Computed values

HSE06@PBE run on anatase hafnium oxide finished: computed band gap = 6.3 eV; vs expt.: HfO2 (phase not stated): band gap = 5.8 eV (approximate)
DFT (PBE) run on Si (C2/m), (001) surface, 4.7 Å film, hydrogen-capped finished: computed band gap = 1.8 eV; vs expt.: bulk Si (cubic, Fd-3m): band gap = 1.12 eV (298 K)
rev-vdW-DF2 run on epsilon-gallium telluride, 2D form, 1-layer slab finished: computed band gap = 1.5 eV; vs expt.: GaTe (C2/m): band gap = 1.67 eV (nanostructure, 4 layers, room-temperature photoluminescence peak)
DFT (PBEsol) run on ordered In0.5Ga0.5N (010) (Pmc21), 17.5 Å thick film finished: computed band gap = 0.5 eV; vs expt.: In0.5Ga0.5N (alloy, wurtzite, P63mc): band gap = 1.75 eV (film, 295 K, optical absorption)
PBE0 run on Ga4Al2P3N3 (C222) finished: computed band gap = 2.6 eV
r²SCAN+rVV10 run on Ge2Bi2Se5 (P-3m1) finished: computed band gap = 0.6 eV
DFT (PBE) run on CuNiAl2 (P4/mmm) finished: computed band gap = 0.0 eV
r2SCAN meta-GGA run on stishovite (silica) finished: computed band gap = 6.4 eV; vs expt.: optical gap = 8.75 eV (single crystal, 290 K, optical absorption threshold)